[PBE] Cu (space group Fm-3m): C44 = 78.53 GPa, VRH Poisson's ratio = 0.340, polycrystalline P-wave velocity = 4.874 km/s, transverse acoustic velocity v_T in polycrystalline form = 2.397 km/s, Debye temperature from elastic constants = 349.9 K [experiment: C44 = 75 GPa (cubic, single crystal, 298 K), Poisson's ratio = 0.34 (fcc, 298 K), longitudinal speed of sound = 4.76 km/s (293 K, ultrasonic), transverse speed of sound = 2325 m/s (fcc), Debye temperature = 343 K (compiled low-temperature limit)]
[EAM (force field)] tetragonal Ti2CoAl (space group P4/mmm, #123) (remark: doubtful: it relaxed to a cell whose proportions differ from the given one's by over 8%): C44 = 66.35 GPa, VRH Poisson's ratio = 0.345, polycrystalline P-wave velocity = 6.077 km/s, transverse acoustic velocity v_T in polycrystalline form = 2.953 km/s, Debye temperature from elastic constants = 394.5 K
[rev-vdW-DF2] theophrastite (H2NiO2): C44 = 35.90 GPa, largest single-site spin moment (m_max) = 1.587 μ_B, VRH Poisson's ratio = 0.239 [experiment: ordered moment = 2 μB (beta, brucite type, powder, for Ni, neutron diffraction)]
[PET-OMat-S (machine-learned potential)] GaAl2Sb3 (space group I-4m2): C44 = 36.61 GPa
[PET-MAD-S 1.6+D3(BJ) (machine-learned potential)] hexagonal TlGaSeTe (space group P-6m2, #187): C44 = 7.60 GPa, VRH Poisson's ratio = 0.283
[PET-MAD-S 1.6 (machine-learned potential)] Sn3C2Ge (space group P3m1): C44 = 40.30 GPa
[PBEsol] cristobalite SiO2 (space group P41212, #92): C44 = 63.45 GPa [experiment: C44 = 67.2 GPa (single crystal, Brillouin scattering)]
[PET-OMat-S (machine-learned potential)] tetragonal Y2PdInSn4 (space group P4/mmm, #123): C44 = 25.26 GPa
[SevenNet-0+D3(BJ) (machine-learned potential)] rhombohedral TiBiO3 (space group R-3, #148) (remark: doubtful: it relaxed to a cell whose proportions differ from the given one's by over 8%): C44 = 6.11 GPa, VRH Poisson's ratio = 0.340
[LDA] cubic Ca3NAs (space group Pm-3m, #221): C44 = 51.94 GPa, VRH Poisson's ratio = 0.177, polycrystalline P-wave velocity = 6.609 km/s, transverse acoustic velocity v_T in polycrystalline form = 4.139 km/s, Debye temperature from elastic constants = 498.4 K
[EAM (force field)] Pd2CoNi (space group P-6m2): C44 = 38.69 GPa, VRH Poisson's ratio = 0.361, polycrystalline P-wave velocity = 4.711 km/s, transverse acoustic velocity v_T in polycrystalline form = 2.195 km/s, Debye temperature from elastic constants = 311.1 K
[MACE-MPA-0 (machine-learned potential)] trigonal AuCu5I6 (space group P3m1, #156): C44 = 10.15 GPa
[GFN1-xTB (tight binding)] rhombohedral Nb4Se3 (space group R-3m, #166): C44 = 17.37 GPa, VRH Poisson's ratio = 0.324, polycrystalline P-wave velocity = 3.139 km/s, transverse acoustic velocity v_T in polycrystalline form = 1.603 km/s, Debye temperature from elastic constants = 202.1 K
[Stillinger-Weber (force field)] trigonal Zn3SSeTe (space group P3m1, #156): C44 = 28.16 GPa, VRH Poisson's ratio = 0.331, polycrystalline P-wave velocity = 5.277 km/s, transverse acoustic velocity v_T in polycrystalline form = 2.652 km/s, Debye temperature from elastic constants = 307.8 K
[rigid-ion Morse (force field)] tetragonal Ba3Sn2TiO9 (space group P4/mmm, #123): C44 = 106.6 GPa, VRH Poisson's ratio = 0.254, polycrystalline P-wave velocity = 6.393 km/s, transverse acoustic velocity v_T in polycrystalline form = 3.671 km/s, Debye temperature from elastic constants = 508.0 K
[PET-OMAD-S (machine-learned potential)] trigonal ordered In0.75Al0.25N (space group P3m1, #156): C44 = 47.66 GPa, VRH Poisson's ratio = 0.327, calculated Vickers hardness (empirical relation) = 8.458 GPa, polycrystalline P-wave velocity = 5.906 km/s, transverse acoustic velocity v_T in polycrystalline form = 2.998 km/s, Debye temperature from elastic constants = 412.7 K